Calculated properties

Al4 Be5 Fe2 (space group C2/m), +2.4% biaxial strain in the (001) plane; PET-OMat-S (machine-learned potential); mean atomic volume: 11.7 Å³/atom
Al4 Ba1 (space group I4/mmm); LDA; mean atomic volume: 22.4 Å³/atom
ε-In₂S₃, +1.5% biaxial strain in the (11-20) plane; PET-OMat-S (machine-learned potential); mean atomic volume: 23.3 Å³/atom; vs lab value: unstrained In2S3 (R-3c): volume 21.83 Å³/atom (diffraction)
ordered Hg₀.₅Zn₀.₅S (space group Cm), +3% uniaxial strain along [010]; r2SCAN; mean atomic volume: 22.9 Å³/atom
HfS2 (space group P42/nmc); PET-MAD-S 1.6 (machine-learned potential); mean atomic volume: 20.6 Å³/atom
Mg1 Pd1 (space group P4/mmm); PBE; mean atomic volume: 16.1 Å³/atom; vs lab value: Mg1 Pd1 (Pm-3m): volume 15.78 Å³/atom (diffraction)
hcp Cd (space group P63/mmc), at 6 GPa; r2SCAN; mean atomic volume: 19.9 Å³/atom; vs lab value: Cd (P63/mmc) at ambient pressure: volume 21.59 Å³/atom (diffraction)
Cl4 Pb1 Sr1 (space group R-3m), +3% uniaxial strain along [11-20]; PET-MAD-S 1.6 (machine-learned potential); mean atomic volume: 28.8 Å³/atom
Te1 Zn1, -1% biaxial strain in the (111) plane; PET-OMat-S+D3(BJ) (machine-learned potential); mean atomic volume: 27.8 Å³/atom; vs lab value: unstrained Te1 Zn1 (F-43m): volume 28.08 Å³/atom (diffraction)
ordered WS₁.₂₅Te₀.₇₅ (space group Pm); PBE+D3(BJ); mean atomic volume: 19.9 Å³/atom
Au2 Bi1 Co1 In1 (space group P3m1); PBE; mean atomic volume: 22.4 Å³/atom
Al2 Co1 Ru1 (space group Fm-3m), -2.4% uniaxial strain along [111]; PET-OMat-S (machine-learned potential); mean atomic volume: 12.5 Å³/atom
MgZn3HfO6 (space group R3m); PBE; mean atomic volume: 12.2 Å³/atom
lonsdaleite Si, +3% biaxial strain in the (0001) plane; EDIP (force field); mean atomic volume: 20.9 Å³/atom; vs lab value: unstrained Si (Fd-3m): volume 20.02 Å³/atom (298 K, diffraction)
ordered Ge₁.₅Si₁.₅N₄ (space group R3), +0.75% biaxial strain in the (0001) plane; PET-OMat-S (machine-learned potential); mean atomic volume: 10.8 Å³/atom
Mn2 N1 Zn2 (space group Cmmm); PET-OMat-S (machine-learned potential) (remark: doubtful: it relaxed to a cell whose proportions differ from the given one's by over 8%); mean atomic volume: 12.9 Å³/atom
F2 P1 Rb5 (space group P4/mmm); PET-MAD-S 1.6+D3(BJ) (machine-learned potential); mean atomic volume: 34.0 Å³/atom
C1 Hf1 Mo1 N1 (space group P3m1), -3.6% biaxial strain in the (0001) plane; PBEsol; mean atomic volume: 10.7 Å³/atom
O6 Ru1 Sr2 Ti1 (space group I4/m), +1.2% biaxial strain in the (001) plane; PBE; mean atomic volume: 12.4 Å³/atom
Hf3 S3 Se7 Zr2 (space group P3m1), -1.5% biaxial strain in the (0001) plane; r2SCAN+D3(BJ); mean atomic volume: 23.9 Å³/atom
Cd3F2Br2Cl2 (space group Fmmm), +2% uniaxial strain along [010]; PET-OMAD-S+D3(BJ) (machine-learned potential); mean atomic volume: 27.7 Å³/atom
ordered Sn₀.₅Si₀.₅O₂ (space group P2₁), -1.6% biaxial strain in the (100) plane; PBE; mean atomic volume: 17.9 Å³/atom
Ba6 Ge1 O10 Si1 (space group I-42m), +0.5% biaxial strain in the (110) plane; MACE-MPA-0 (machine-learned potential); mean atomic volume: 18.0 Å³/atom
Hf1 Mo2 N6 Ti2 Zr1 (space group Pm); PBE; mean atomic volume: 10.6 Å³/atom
wurtzite InSb; PBE; mean atomic volume: 36.5 Å³/atom; vs lab value: InSb (F-43m): volume 33.98 Å³/atom (diffraction)
Ca1 F3 Li1 (space group Cmcm); PBE; mean atomic volume: 13.2 Å³/atom
Cd1 Co1 F6 Li1 (space group P-31c), no spin; PBE; mean atomic volume: 11.9 Å³/atom
Ta2 W1 (space group I4/mmm); PBE; mean atomic volume: 17.4 Å³/atom
Cr1 O8 Rb1 Si3 (space group P-1); PBE+U; mean atomic volume: 14.8 Å³/atom
FeCo2NiAl8 (space group P4/mmm), at 4 GPa; PBE; mean atomic volume: 14.9 Å³/atom
H4 Mg3 Se5 (space group P-3m1); PET-OMat-S+D3(BJ) (machine-learned potential); mean atomic volume: 17.9 Å³/atom
tetragonal La2CoO4 (space group I4/mmm); CHGNet 0.3.0 (machine-learned potential); mean atomic volume: 14.6 Å³/atom; vs lab value: La2CoO4 (Cmce): volume 13.50 Å³/atom (diffraction)